{"compound": "HfZrAu3In3", "space_group": "Fmm2", "method": "PBE", "formation energy per atom [eV/atom]": -0.31}
{"compound": "CuI", "space_group": "P3m1", "experiment": "CuI (F-43m): volume = 27.74 Å³/atom (diffraction)", "method": "PET-OMAD-S+D3(BJ) (machine-learned potential)", "cell volume per atom [A^3/atom]": 23.5}
{"compound": "Ti3MoCN (010) surface", "space_group": "Imm2", "system": "slab thickness = 6.3 Å", "method": "LDA", "average DOS within approximately ±0.2 eV of the Fermi level [states/eV per atom]": 0.666}
{"compound": "Pb2Ge6S3Se5", "system": "2D sheet", "method": "r2SCAN", "theoretical E_g [eV]": 1.34}